Simulation summary

At the MACE-MPA-0 (machine-learned potential) level, a neutral germanium vacancy defect (next to 2 Ge and 2 Si) in Ge₃Si (P4̄m2, No. 115) (32-atom cell, Ge-rich) shows a ΔEf of 2.2 eV.
According to r2SCAN+D3(BJ), an In₃P₂Sb(010) slab (Imm2, No. 44) (12.9 Å film) has a computed minimum vertical band gap of 0.813 eV.
At the PET-OMat-S (machine-learned potential) level, KYAl₈ (C2/m, No. 12) shows an atomic volume of 22 Å³ per atom.
At the GGA-PBEsol level, CuSc (Cmcm) shows an atomic volume of 17 Å³ per atom. In experiments on CuSc (Pm-3m), the volume is 17.26 Å³/atom (diffraction).
At the DFT-LDA level, a film with its surfaces parallel to the (100) planes of WMoSi₄ (about 8 Å thick ({001} on the underlying tetragonal axes)) shows a computed E_gap of 0.0 eV.
According to PET-OMAD-S+D3(BJ) (machine-learned potential), Sn₂S₃Se (Cm, No. 8) has an atomic volume of 22 Å³ per atom.
According to PET-OMat-S (machine-learned potential), Li₄Zn₄AsP₃ (P4̄3m, No. 215) has a speed of sound (shear waves, polycrystal) of 3.741 km s⁻¹ and an elastic Debye temperature θD of 482.1 K.
According to GGA-PBE, a neutral fluorine vacancy defect (next to 9 F and 3 Lu) in LuF₃ (P3̄c1, No. 165) (24-atom cell) has a computed width of the largest electronic gap close to EF of 5.391 eV and a computed energy gap between occupied and unoccupied states of 0.879 eV.
According to r2SCAN+D4, a sheet of δ-GaSe (P63mc) (2 layers) has an electron band mass of 0.16 mₑ.
According to GGA-PBE, a neutral rubidium vacancy defect in RbLaS₂ (R3̄m, No. 166) (under -2% of biaxial strain in the (0001) plane, 28-atom cell) has an average outward relaxation of the first-neighbor shell around the defect of 0.056 Å and a largest host-atom relaxation distance of 0.101 Å.
According to BLYP, a Fe₂CoNi(110) slab (P4/mmm, No. 123) (8.1 Å film) (remark: doubtful: the cells may differ in a second way, such as a distortion that only some of them made, so their differences needn't come from the stated change) has a workfunction of 4.3 eV.
At the GGA-PBE level, CoNi₃O₆ (R3, No. 146) shows a magnetic moment per atom of 0.3 Bohr magnetons per atom.